First-principles data

Q: What does DFT-r2SCAN give for SnZrICl5 in P1 (remark: doubtful: this method may have relaxed the cell to another structure than the given one)?
A: The volume is 31.5 Å³/atom.

Q: What does PET-MAD-S 1.6 (machine-learned potential) give for A15 V₃Sn (-1% uniaxial strain along [110])?
A: The volume is 14.9 Å³/atom.
When unstrained V3Sn (Pm-3n) is measured, the volume is 15.44 Å³/atom (diffraction).

Q: What does DFT-PBEsol give for GaAl₆P₄As₃ in R3m, no. 160?
A: The volume is 21.4 Å³/atom.

Task: estimate the GFN1-xTB (tight binding) result for hcp Ti (-2% uniaxial strain along [0001]).
Answer: volume 18.1 Å³/atom
Experimentally, unstrained Ti (P63/mmc) has a volume of 17.64 Å³/atom (diffraction).

Task: estimate the DFT-PBEsol result for Ca₂LaTaO₆ in R3̄, no. 148 (-0.8% biaxial strain in the (0001) plane).
Answer: volume 14.1 Å³/atom

Q: What does DFT-PBEsol give for WV3C4 in P-6m2?
A: The volume is 9.4 Å³/atom.

Q: What does DFT-PBEsol give for La2YO3 in P-3m1 (-2.4% biaxial strain in the (0001) plane)?
A: The volume is 15.1 Å³/atom.

Q: What does EAM (force field) give for Pt₈NiPd in P4/m, no. 83 (-1.6% biaxial strain in the (001) plane)?
A: The volume is 14.4 Å³/atom.